## TaNiGa (I4mm), (100) surface, 11.4 Å film
PBEsol results
vacuum work function: 4.22 eV

## GaO (gallium monoxide), thin film exposing the (110) face, thickness ≈ 9 Å, Al substituted for the outermost Ga
LDA results
vacuum work function: 4.70 eV

## orthorhombic Cs2SnBrI3 (Immm, no. 71), neutral Sn vacancy (VSn), 35-atom host supercell
r²SCAN+D3(BJ) results
remark: doubtful
total magnetization of the cell: 0.500 μB
largest local magnetic moment (spin contribution): 0.062 μB

## cubic ordered Ba4As2Se0.5S0.5 (F-43m, no. 216)
r²SCAN results
formation enthalpy: -1.55 eV/atom

## monoclinic SrZrGeO5 (C2/c, no. 15), Sn substituting for Zr (SnZr), 1 of 4 replaced
PBEsol results
energy of substitution: 5.15 eV

## LaPd2SbP (Cmme), Ag substituting for Pd (5-fold site), 1 in 12
PBEsol results
energy of substitution: 1.55 eV

## (100) tetragonal NaBTiO4 surface (I-4, no. 82), thickness t = 4.9 Å
r²SCAN results
IP: 5.89 eV

## (11-20) trigonal Sc2HfIr2 surface (P-3m1, no. 164), thickness t = 8.9 Å
LDA results
remark: doubtful: it includes the strain energy of another functional's geometry
γ_surf: 1.90 J m-2

## trigonal YHBrI (P-3m1, no. 164), 2D form, 1-layer-thick film
MS0 results
remark: doubtful
IP: 6.35 eV

## (11-20) α-Zr2N2S surface, thickness t = 5.4 Å
HSE06 results
calculated band gap E_g: 1.72 eV
experiment: Zr2N2S (P63/mmc): optical gap = 2.9 eV (film, nanostructure, 99 nm, ellipsometry)

## monoclinic Cs3BP2 (C2/c, no. 15), Sn substituting for P (SnP), 1 of 8 replaced
PBEsol results
total magnetization of the cell: 1 μB
largest local magnetic moment (spin contribution): 0.241 μB

## VW2CN2 (P-6m2), (11-20) surface, 8.5 Å film
HSE06 results
vacuum work function: 4.91 eV

## rhombohedral CdZn2S2Se (R3m, no. 160), neutral Zn vacancy (VZn) (next to 3 S and 1 Se), 24-atom supercell, elemental reference states
MS-B86bl results
remark: doubtful: the cell isn't fully relaxed
formation energy E_f: 3.40 eV

## CaPtSn (P31m), neutral C interstitial, 27-atom cell
r²SCAN results
largest atomic shift in the host crystal: 0.245 Å

## monoclinic Sr2Bi2O5 (P21/m, no. 11), Mg substituting for Bi (MgBi) (site 1 of 2), 1 of 8 replaced
PBEsol results
total magnetization of the cell: 0.997 μB
largest local magnetic moment (spin contribution): 0.189 μB

## orthorhombic Ir3RhAl12 (Imm2, no. 44)
r²SCAN results
V/N: 15.2 Å³ per atom

## Mg2Ni3As (P63/mmc), (10-10) surface, 8.6 Å film
r²SCAN results
mean density of states in a window of roughly ±0.2 eV centred on E_F: 0.593 states/eV per atom

## (100) tetragonal SrMg2Ag4 surface (I4/mmm, no. 139), thickness t = 3.6 Å
HSE06 results
remark: doubtful
mean density of states in a window of roughly ±0.2 eV centred on E_F: 0.452 states/eV per atom

## (110) tetragonal V4Pt5Au surface (P4/mmm, no. 123), thickness t = 3.8 Å
PET-OMAD-S (machine-learned potential) results
γ_surf: 2.49 J m-2

## (010) monoclinic Ca2Mn2P2N surface (C2/m, no. 12), thickness t = 9.2 Å
PBEsol+DMFT results
largest screened d-shell local moment in the paramagnetic phase: 2.448 μB
maximum equal-time d-shell moment: 2.904 μB

## (100) tetragonal ordered Sr0.8Ca0.2S surface (I4/mmm, no. 139), thickness t = 6.3 Å
HSE06 results
IP: 4.30 eV

## orthorhombic PbHfO3 (lead hafnate) (Ima2, no. 46)
r²SCAN results
V/N: 15.0 Å³ per atom
experiment: PbHfO3 (Pbam): volume = 14.10 Å³/atom (100 K, diffraction)

## Au2GeSb (R-3m), (11-20) surface, 5.9 Å film
HSE06 results
mean density of states in a window of roughly ±0.2 eV centred on E_F: 0.460 states/eV per atom

## ordered In0.875Ga0.125Se, 2D form
sX-LDA results
calculated width of the largest electronic gap close to E_F: 1.959 eV
calculated gap between the highest occupied and lowest unoccupied levels: 1.959 eV

## Ti2GaC (R3m)
PBEsol results
mean density of states in a window of roughly ±0.4 eV centred on E_F: 0.417 states/eV per atom

## hexagonal SrIn5 (P6/mmm, no. 191)
HSE06 results
remark: doubtful
mean density of states in a window of roughly ±0.4 eV centred on E_F: 0.506 states/eV per atom

## rhombohedral CuS2 (copper disulfide) (R-3m, no. 166), (10-10) face, thickness t = 8.4 Å
HISS results
remark: doubtful: the cells may differ in a second way, such as a distortion that only some of them made, so their differences needn't come from the stated change
mean density of states in a window of roughly ±0.2 eV centred on E_F: 0.213 states/eV per atom

## ordered GaP0.5As0.5, thin film exposing the (110) face, thickness ≈ 10 Å, N substituted for the outermost As
r²SCAN results
remark: doubtful: the cells may differ in a second way, such as a distortion that only some of them made, so their differences needn't come from the stated change
calculated band gap E_g: 0.46 eV

## orthorhombic SrCO3 (strontium carbonate) (Imm2, no. 44), neutral O vacancy (VO) (3-fold site), 30-atom supercell, elemental reference states
HSE06 results
formation energy E_f: 4.76 eV

## (100) tetragonal CoPdNi2 surface (I-4m2, no. 119), thickness t = 5.4 Å
rMS-RPBEl results
remark: doubtful: it includes the strain energy of another functional's geometry
γ_surf: 2.06 J m-2

## trigonal ordered TiSnS0.5Se3.5 (P3m1, no. 156)
HSE06+D3(BJ) results
calculated width of the largest electronic gap close to E_F: 0.578 eV
calculated gap between the highest occupied and lowest unoccupied levels: 0.578 eV

## RhPdO2 (R-3m), (10-10) surface, 4.4 Å film
HSE06 results
calculated band gap E_g: 0.00 eV
experiment: bulk RhPdO2 (R-3m): band gap = 0 eV (metallic, no gap)